{"compound": "MgMoN2", "space_group": "P63/mmc", "system": "+1.5% biaxial strain in the (10-10) plane", "method": "r2SCAN meta-GGA", "average volume per atom [Å3/atom]": 9.9, "expt.": "unstrained MgMoN2 (P63/mmc): volume 9.68 Å³/atom (298 K, diffraction)"}
{"compound": "Al2Ga3AsSb4", "space_group": "R3m", "system": "-1.6% uniaxial deformation along [0001]", "method": "r2SCAN meta-GGA", "average volume per atom [Å3/atom]": 27.6}
{"compound": "ordered Hf0.5Zr0.5O2", "space_group": "P21/m", "method": "PET-OMAD-S (machine-learned potential)", "average volume per atom [Å3/atom]": 11.5}
{"compound": "AgAu2Nb", "space_group": "P4/mmm", "method": "r2SCAN meta-GGA", "average volume per atom [Å3/atom]": 17.4}
{"compound": "ZnNiPtHf", "space_group": "F-43m", "method": "HSE12+SOC", "average volume per atom [Å3/atom]": 15.1}
{"compound": "AuRb2CsF4", "space_group": "Imm2", "method": "r²SCAN+D3(BJ)", "average volume per atom [Å3/atom]": 21.5}
{"compound": "SrBaCl2Br2", "space_group": "P4mm", "method": "r2SCAN meta-GGA", "average volume per atom [Å3/atom]": 33.4}
{"compound": "InTe", "space_group": "Fm-3m", "method": "HSE06 hybrid DFT", "average volume per atom [Å3/atom]": 30.1, "expt.": "volume 29.22 Å³/atom (diffraction)"}